Crystal	Space group	System	Method	Remark	Result	lab value
SnSiC2	P-3m1	-	LDA	-	computed band gap 0.62 eV	-
wurtzite CdTe	-	-	r²SCAN0	-	computed direct band gap 2.433 eV	CdTe (P63mc): band gap 1.47 eV (film, UV-Vis absorption)
trigonal ordered InAs0.5P0.5	P3m1, #156	(0001) plane strained biaxially by +2%	PET-OMat-S (machine-learned potential)	-	atomic volume 28.9 Å^3/atom	-
α-P2W	-	at a pressure of 4.5 GPa	GGA-PBE	-	atomic volume 14.5 Å^3/atom	P2W (C2/m) at ambient pressure: volume 14.60 Å³/atom (diffraction)
hexagonal HfMoP	P-62m, #189	-	GGA-PBE	doubtful: it includes the strain energy of another functional's geometry	ΔHf -0.96 eV atom⁻¹	-
Pd2Ni2GeSi3	Pm	-	AM05	-	atomic volume 13.5 Å^3/atom	-
Si-XII	-	-	GGA-PBEsol	-	volumetric mass density 2.627 g cm⁻³; ⟨dNN⟩ 2.360 angstrom; a 9.368 angstrom; lattice parameter c 5.605 angstrom; shortest Si–X distance (X any atom) 2.360 angstrom	Si (α): density 2.33 g/cm³ (298 K)
trigonal ordered Sc0.5Al0.5N	P3m1, #156	-	SevenNet-0 (machine-learned potential)	-	shear modulus (VRH average) 60.44 GPa; Hill Young's modulus EH 160.5 GPa; elastic stiffness constant C11 233.4 GPa; elastic stiffness constant C12 99.61 GPa; elastic stiffness constant C13 120.0 GPa; elastic stiffness constant C33 258.6 GPa	-
rhombohedral C4Nb3Zr	R-3m, #166	(0001) plane strained biaxially by -1%	GGA-PBEsol	-	mean density of states in a window of roughly ±0.2 eV centred on EF 0.316 states/eV per atom; strain energy per atom 4.338 meV per atom; mean biaxial stress (tension positive) -5.988 GPa	-
orthorhombic AsGaS2Te	Imm2, #44	cell parameters taken from SbGaS2Te	PBE0	-	computed direct band gap 1.140 eV	-
orthorhombic ordered Ga0.6Al0.4Sb	Imm2, #44	-	PBE+D3+SOC	doubtful	conduction-band effective mass 0.04 mₑ	-
trigonal AlGaN3Sc	P3m1, #156	-	GGA-PBEsol	-	computed band gap 1.28 eV	-